Al3Cu6Eu2Ba (space group C2/m, monoclinic) ((010)-plane biaxial strain: +1.2%) was studied in HSE12s, where its density of states within about 0.4 eV of the Fermi level equals 0.431 states/eV per atom, its spin polarisation near the Fermi level equals -5.50 % and its largest spin moment on one atom equals 7.010 μB.

Within optB88-vdW, Ba2SrTe3 (space group P-3m1, trigonal) (at the lattice parameters of SrPb2Te3) is found to have a hole mass (harmonic mean over directions) of 0.322 m_e.

Mn2NiGe (space group P4/mmm) was studied in LDA (remark: without LO-TO splitting), where its top optical phonon equals 321 cm⁻¹.

MnPt7 (space group I4/mmm) was studied in AM05, where its net moment equals 0.5 μB per atom.

Within MS2, TiMgCl6 (space group P3, trigonal) (remark: doubtful: it includes the strain energy of another functional's geometry) is found to have an energy of formation of -1.7 eV per atom.

Ni6CoMn (space group Pmm2, orthorhombic) (ε_[001] = +1.5%, uniaxial) was studied in MEAM (force field), where its volume equals 11 Å³ per atom.

Within r2SCAN+rVV10, Ir2Co3Si5 (space group P4/mmm, tetragonal) is found to have an energy of formation of -0.3 eV per atom.

Within r2SCAN+D3(BJ), C2H2N6O4 (space group P21/c) (at 6 GPa) is found to have a lattice constant a of 8.219 Å, a lattice constant b of 7.394 Å, a lattice constant c of 9.189 Å, a density of 2.315 g/cm³, a mean distance to the nearest neighbour of 1.218 Å and a shortest distance from C to its first shell of neighbours of 1.082 Å. As measured, C2H2N6O4 (P21/c) has a = 9.213, b = 7.761, c = 10.18 Å (single crystal, 293 K, single-crystal X-ray diffraction, on the paper's own axes).

Within rev-vdW-DF2, InAl3S4 (space group P63mc) (+1% biaxial strain in the (0001) plane) is found to have a calculated smallest direct gap of 1.867 eV.

Pd8Zr (space group I4/mmm, tetragonal) was studied in PBEsol (remark: without LO-TO splitting), where its top optical phonon equals 203 cm⁻¹.

C3Te8 (space group P-1, triclinic) (at a pressure of 1 GPa) was studied in HSE06+D3, where its calculated band gap equals 0.7 eV.

Within optB88-vdW, a sheet of In2O is found to have a calculated band gap of 0.0 eV.

Within r2SCAN, Ti3Ta2Si4 (space group P21/c, monoclinic) is found to have a density of 7.624 g/cm³, a mean distance to the nearest neighbour of 2.488 Å, a lattice constant a of 6.651 Å, a lattice constant b of 6.631 Å, a lattice constant c of 6.464 Å and a β of the conventional cell of 109.3 °.

Within SCAN, W3Ta5 (space group P4/mmm, tetragonal) (ε_[001] = -2.4%, uniaxial) is found to have a density of states within about 0.2 eV of the Fermi level of 0.850 states/eV per atom.

Within PBEsol+SOC, Mn2VSi (space group P4/mmm, tetragonal) (under biaxial strain of +3% in the (001) plane, other dimensions fixed) is found to have a net moment of 0.2 μB per atom.

Within PBEsol+DMFT, TiFePd2 (space group I4/mmm) is found to have a largest lasting moment of a d shell in the paramagnet of 2.379 μB and a largest instantaneous moment of a d shell of 2.629 μB.

Within LDA, CoNb15 (space group Cmmm, orthorhombic) is found to have a density of states within about 0.4 eV of the Fermi level of 1.196 states/eV per atom.

Within PBEsol, CoNbNO (space group P4/nmm, tetragonal) (remark: without LO-TO splitting) is found to have a top optical phonon of 687 cm⁻¹.

Within r2SCAN, ZnBeGe2N4 (space group Aem2, orthorhombic) (remark: doubtful: two programs disagree under PBEsol) is found to have an energy of formation of -0.5 eV per atom.

Within r2SCAN, Bi-I ((10-10)-plane biaxial strain: +1%) is found to have a volume of 37 Å³ per atom. When unstrained Bi (R-3m) is measured, the volume is 35.39 Å³/atom (diffraction).

Within r2SCAN, NbTaSr4O9 (space group P3c1, trigonal) is found to have a density of 5.545 g/cm³, a mean distance to the nearest neighbour of 2.100 Å, a lattice constant a of 5.916 Å, a lattice constant c of 15.18 Å and a mean distance from the Sr site to its 6 nearest neighbours of 2.523 Å.

Sc3LuLi4Te8 (space group C2/m, monoclinic) was studied in HSE06, where its calculated band gap equals 1.3 eV.

CBr3F (space group Pnma, orthorhombic) (at a pressure of 3 GPa) was studied in PET-OMAD-S+D3(BJ) (machine-learned potential) (remark: without LO-TO splitting), where its top optical phonon equals 1039 cm⁻¹.

GeSe3 (space group P21/m) (-0.8% biaxial strain in the (001) plane) was studied in r2SCAN+rVV10, where its density of states within about 0.2 eV of the Fermi level equals 0.068 states/eV per atom.